First-principles data

## low-temperature monoclinic bismuth phosphate
r2SCAN results
atomic volume: 12.4 Å^3/atom
measured: BiPO4 (P21/m): volume 13.44 Å³/atom (diffraction)

## Cu2GaBSe4 (I-4)
r2SCAN results
atomic volume: 19.3 Å^3/atom

## BiTa3O9 (P21/m)
HSE06 results
atomic volume: 13.0 Å^3/atom

## SrLaAlO4 (I4mm)
r2SCAN results
atomic volume: 12.7 Å^3/atom

## Be1 Pb11 Sn4 Te16 (P1)
HSEsol results
atomic volume: 32.8 Å^3/atom

## Ba4 Nb2 O9 (P6₃/m)
r2SCAN results
atomic volume: 17.7 Å^3/atom

## Ba9 Ca17 Mg1 O27 (P3m1)
r²SCAN0 results
atomic volume: 15.7 Å^3/atom

## MnCl₂ (manganese(II) chloride) (P-3m1)
r2SCAN results
atomic volume: 23.9 Å^3/atom

## La2O2Te (I4/mmm)
r²SCAN+D4 results
atomic volume: 22.2 Å^3/atom
measured: volume 22.26 Å³/atom (diffraction)

## B2 Hf2 Zn1 (Cmmm)
r2SCAN results
atomic volume: 13.0 Å^3/atom

## Ba1 I4 Sr1 (Imma)
r²SCAN+rVV10 results
atomic volume: 48.1 Å^3/atom

## Ni1 Rh1 Sn4 (P4/mmm)
r2SCAN results
atomic volume: 20.6 Å^3/atom

## MoAlB MAB phase (Cmcm)
r2SCAN results
atomic volume: 11.6 Å^3/atom
measured: volume 11.61 Å³/atom (diffraction)

## Y2OsC2 (Pnma)
r²SCAN+rVV10 results
atomic volume: 16.1 Å^3/atom

## Ag1 Ca2 Sr1 (Cmcm)
r2SCAN results
atomic volume: 37.0 Å^3/atom

## Ba1 Fe4 Mn2 O11 (Cc)
r²SCAN+U results
atomic volume: 10.9 Å^3/atom

## Au8 S16 Sc7 Ti1 (R-3m)
r²SCANh results
atomic volume: 22.5 Å^3/atom

## B11 Mo20 P1 (P422), spin polarization neglected
r2SCAN results
atomic volume: 11.9 Å^3/atom

## hexagonal beta-copper(I) thiocyanate
r2SCAN results
atomic volume: 17.0 Å^3/atom
measured: CuSCN (Pbca): volume 16.53 Å³/atom (diffraction)

## I1 Os1 Th2 (R-3m)
r²SCAN+rVV10 results
atomic volume: 31.1 Å^3/atom

## Y₂O₂Se (yttrium oxyselenide) (P-3m1)
r²SCAN+rVV10 results
atomic volume: 17.2 Å^3/atom

## Cu1 Rb1 Sn3 (I4mm)
r2SCAN results
atomic volume: 27.1 Å^3/atom

## In1 Nb3 O9 (P2₁/m)
r2SCAN results
atomic volume: 12.0 Å^3/atom

## Ag3 Cs1 Se2 (C2/m)
r2SCAN results
atomic volume: 26.4 Å^3/atom
measured: volume 26.02 Å³/atom (diffraction)